formula, symmetry, system, functional, remark, result, experimental value
Sb2V3, R-3m, -, SCAN, doubtful: it includes the strain energy of another functional's geometry, ΔHf -0.22 eV per atom, -
Ni, Fm-3m, -, LDA, -, length of lattice vector a 3.426 angstrom; crystal density 9.696 g/cm^3; average distance from each atom to its closest neighbor 2.422 angstrom; minimum atomic pair distance r_min 2.422 angstrom, "a = 3.524 Å (fcc), density 8.9 g/cm³ (fibre)"
zinc-blende GaSb, F-43m, "(110) surface, 13.0 Å film", rSCAN, -, ionization energy 4.73 eV, ionisation energy 4.91 eV ((110) face)
Pd, Fm-3m, "(111) surface, 4.5 Å film", PBEsol, -, workfunction 5.37 eV, work function 5.55 eV ((111) face)